Simulation summary

According to HSE06@PBE, a sheet of SiH (P3̄m1) (2-layer stack) has a theoretical direct band gap of 3.027 eV. At the B3LYP level, a (010) slab of monoclinic Cu₂GeS₃ (Cc) (slab thickness = 5.7 Å) shows a theoretical direct band gap of 1.796 eV. In experiments on bulk Cu2GeS3 (Cc), the band gap is 1.59 eV (exciton photoluminescence). At the LDA level, the (100) surface of BiPO4 (Cmcm) (10.5 Å film) shows a theoretical direct band gap of 3.098 eV. At the HSE06@PBE level, the (010) surface of Al2B3P5 (Cm) (6.8 Å film) shows a theoretical direct band gap of 1.576 eV. At the revPBE level, alpha-Ga2O3 (R-3c) shows a theoretical direct band gap of 3.066 eV. As measured, Ga2O3 (R-3c) has a smallest direct gap of 5.3 eV (α (corundum)). At the HSE06@PBE level, a (100) slab of Ga₃P₂As (Imm2) (slab thickness = 5.8 Å) shows a theoretical direct band gap of 1.493 eV. According to PBE, zinc-blende CdTe has a theoretical direct band gap of 0.786 eV. Experiment gives CdTe (F-43m) a band gap of 1.49 eV (zincblende, 298 K, direct). At the PBE level, a (112̄0) slab of InGaAlP₃ (P3m1) (slab thickness = 7.9 Å) shows a theoretical direct band gap of 1.585 eV. According to PBE+D3, a (112̄0) slab of ordered KCl₀.₆Br₀.₄ (R3̄m) (slab thickness = 9.0 Å) has a theoretical direct band gap of 4.125 eV. According to HSE06, a (100) film of Al5P3As2 (about 8 Å thick ({110} on the underlying cubic axes)) has a theoretical direct band gap of 2.076 eV. According to HSEsol, a (112̄0) slab of ordered AlP₀.₅As₀.₅ (R3m) (slab thickness = 15.8 Å) has a theoretical direct band gap of 2.161 eV. According to HSE06@PBE, a (100) slab of CsNa₂BO₃ (Pmmn) (slab thickness = 14.7 Å) has a theoretical direct band gap of 3.768 eV.